First-principles data

r2SCAN gives Mg2Rh5H11 in I-4m2 a V/N of 9 Å^3/atom.
r²SCAN+rVV10 gives Ba3MnO4 in Pmn21 a V/N of 21 Å^3/atom.
r²SCAN+D4 gives AuCl2 in P-1 a V/N of 25 Å^3/atom. When it is measured, the volume is 25.38 Å³/atom (diffraction).
r2SCAN gives RbAgH2 in I-42d a V/N of 17 Å^3/atom.
PBE gives CuCoS4 in P2_1/c a V/N of 15 Å^3/atom.
PBEsol predicts that TiVRu2 in Fm-3m has a V/N of 14 Å^3/atom.
r2SCAN gives Ba10O in P-4 a V/N of 64 Å^3/atom.
r²SCAN+U gives La2NiCoO6 in R-3 a V/N of 11 Å^3/atom.
r²SCAN+rVV10 predicts that As2Te3 in P2_1/c has a V/N of 31 Å^3/atom. Measurements on As2Te3 (C2/m) find a volume of 28.45 Å³/atom (diffraction).
r2SCAN gives Si in P41212 (no spin) a V/N of 21 Å^3/atom. Experiment gives Si (Fd-3m) a volume of 20.02 Å³/atom (298 K, diffraction).
r2SCAN predicts that LuCo2GeSi in P4/nmm has a V/N of 14 Å^3/atom.
r2SCAN gives La3ThO5N in Pm a V/N of 16 Å^3/atom.